## HfO2 (P42/nmc)
r²SCAN results
volume: 11 Å³ per atom
expt.: HfO2 (P21/c): volume 11.53 Å³/atom (diffraction)

## Ti$_{4}$Mo$_{5}$ intermetallic (Fmmm)
PET-OMat-S (machine-learned potential) results
volume: 16 Å³ per atom

## ordered Sr$_{0.5}$Ca$_{0.5}$InAlTe$_{2}$Se$_{2}$ (P2)
PBEsol results
volume: 30 Å³ per atom

## Sn2SiGeTe6 (P31m)
r2SCAN+rVV10 results
volume: 32 Å³ per atom